compound & symmetry & system & theory & result & experimental value \\
\hline
periclase (magnesium oxide) & - & - & PBE+D4 & mean atomic volume 9 Å³/atom & volume 9.34 Å³/atom (296 K, diffraction) \\
CsCl-type LaCd & Pm-3m & at 1 GPa & PBEsol & bulk modulus B 55 GPa & - \\
zincblende zinc sulfide & No. 216 & (001) in-plane biaxial strain of +2.4% & LDA & calculated E_g (direct) 1.855 eV & unstrained ZnS (zincblende, F-43m): band gap 3.7 eV (300 K) \\
B2 AlIr & - & - & rev-vdW-DF2 & average v_F 4.376 10⁵ m/s; Drude plasma energy ħω_p averaged over directions 4.403 eV; product of resistivity and electron mean free path, averaged over directions 22.75 10⁻¹⁶ Ω m² & - \\